Computed values

At the r²SCAN level, In3Ga2AsSb4 (R3m) (-2.25% uniaxial strain along [0001], other dimensions held) (remark: without LO-TO splitting) shows an ω_max(Γ) of 249 cm⁻¹.
According to GGA-PBEsol, BInN2 (P-4m2) has a volume per atom of 9.9 Å³/atom.
According to PBEsol+D3(BJ), chalcopyrite MgSiP2 (I-42d) (at 0.5 GPa) has a calculated Eg^dir of 0.992 eV. Experimentally, MgSiP2 (chalcopyrite, I-42d) at ambient pressure has a band gap of 2.34 eV (UV-vis-NIR transmittance).
At the GGA-PBEsol level, Mg2SnZn2Te5 (Imm2) (on the lattice of Cd2SnZn2Te5) (remark: without LO-TO splitting) shows an ω_max(Γ) of 270 cm⁻¹.
At the SCAN+rVV10 level, alpha-CdO4S (P = 8 GPa) shows a volume per atom of 11.1 Å³/atom. In experiments on CdO4S (Pmn21) at ambient pressure, the volume is 12.12 Å³/atom (diffraction).
According to AM05+SOC, Al2Ru (I4/mmm) (under uniaxial strain of +0.75% in the [001] direction) has a volume per atom of 13.7 Å³/atom.
According to HSE, Ag2RuSc3 (P4/mmm) has a calculated band gap of 0.00 eV.
According to rVV10, ordered SnWS1.5Se2.5 (Pm) has a volume per atom of 23.5 Å³/atom.